{"formula": "rhombohedral tungsten disulfide", "xc": "GFN1-xTB (tight binding)", "remark": "doubtful: it relaxed to a cell whose proportions differ from the given one's by over 8%", "volume [Å³/atom]": 17, "observed": "volume = 17.74 Å³/atom (diffraction)"}
{"formula": "Ag3Sn", "sg": "P63/mmc, hexagonal", "xc": "DFT (r2SCAN)", "volume [Å³/atom]": 19, "observed": "Ag3Sn (Pmmn): volume = 18.49 Å³/atom (diffraction)"}
{"formula": "Ba2Lu2O5", "sg": "P4/mmm, tetragonal", "xc": "vdW-DF-cx", "volume [Å³/atom]": 17}
{"formula": "Si2GeSn", "sg": "P3m1, trigonal", "xc": "WC", "volume [Å³/atom]": 24}
{"formula": "YAlCl6", "sg": "C2, monoclinic", "xc": "r²SCAN+D3(BJ)", "volume [Å³/atom]": 26}
{"formula": "CaPb2SnTe4", "sg": "P4/mmm, tetragonal", "case": "under biaxial strain of -1.2% in the (001) plane", "xc": "TPSS", "volume [Å³/atom]": 33}
{"formula": "Sn2Ge2S3Se", "sg": "Cm, monoclinic", "case": "under biaxial strain of -2% in the (001) plane", "xc": "DFT (PBEsol)", "volume [Å³/atom]": 22}
{"formula": "InPbSb2", "sg": "R-3m, rhombohedral", "xc": "OFR2", "volume [Å³/atom]": 29}
{"formula": "ZrTaPd10", "sg": "C2/m", "xc": "DFT (PBEsol)", "volume [Å³/atom]": 15}
{"formula": "antiperovskite La3AlC", "xc": "OFR2", "volume [Å³/atom]": 28}
{"formula": "MgZn3Se4", "sg": "P-43m, cubic", "xc": "PET-OMat-S (machine-learned potential)", "volume [Å³/atom]": 24}
{"formula": "MgB2SeS3", "sg": "Cm, monoclinic", "xc": "DFT (PBEsol)", "volume [Å³/atom]": 18}